DFT-LDA gives Ag7In3 (P3m1) (-0.75% biaxial strain in the (0001) plane) a volume of 18.0 A^3/atom. r2SCAN+rVV10 predicts that ordered In$_{0.5}$Ga$_{0.5}$Se (R3m, rhombohedral) has a volume of 27.0 A^3/atom. DFT (PBEsol) predicts that GeHfCSn (R3m, rhombohedral) (pressure: 2 GPa) has a volume of 20.1 A^3/atom. SevenNet-0 (machine-learned potential) predicts that ordered Sn$_{0.25}$Si$_{0.25}$Ge$_{0.5}$ (Pm, monoclinic) (biaxially strained by +1.5% in the (100) plane) has a volume of 25.8 A^3/atom. DFT (PBE) predicts that MgZnSe2 (R3m) has a volume of 25.2 A^3/atom. DFT (PBEsol) gives BiSbO$_4$ (P2$_1$/c, monoclinic) (biaxially strained by -1.5% in the (001) plane) a volume of 14.6 A^3/atom. Experiment gives unstrained BiSbO4 (C2/c) a volume of 12.86 Å³/atom (293 K, diffraction). DFT (PBE) gives Ag5CuIn2 (Pmm2) a volume of 18.3 A^3/atom. r2SCAN meta-GGA predicts that IrNiSi$_2$ (Pmn2$_1$, orthorhombic) has a volume of 13.3 A^3/atom. SevenNet-l3i5 (machine-learned potential) gives Sc$_3$Zr$_2$N$_3$O$_4$ (Immm, orthorhombic) a volume of 13.6 A^3/atom. PET-OMat-S (machine-learned potential) gives PbSiC$_2$ (P3m1, trigonal) (P3m1-type order, 38% pairs of dissimilar atoms) a volume of 14.4 A^3/atom. GFN1-xTB (tight binding) predicts that dhcp Pd (P6$_3$/mmc, hexagonal) has a volume of 15.9 A^3/atom. Experimentally, Pd (Fm-3m) has a volume of 14.71 Å³/atom (diffraction). PET-OMAD-S (machine-learned potential) gives Ga$_2$Al$_5$As$_5$Sb$_2$ (R3m, rhombohedral) a volume of 24.4 A^3/atom. DFT-LDA gives ZnSnN$_2$ (P3m1, trigonal) a volume of 13.2 A^3/atom. rigid-ion Morse (force field) predicts that Ba$_2$SrTi$_3$O$_9$ (P3m1, trigonal) (biaxially strained by -1.5% in the (001) plane) (remark: doubtful) has a volume of 12.3 A^3/atom. Stillinger-Weber (force field) gives ordered Hg$_{0.5}$Zn$_{0.5}$Se$_{0.5}$Te$_{0.5}$ (P3m1, trigonal) a volume of 27.7 A^3/atom. SCAN gives ThPdSn (F-43m, cubic) a volume of 25.6 A^3/atom.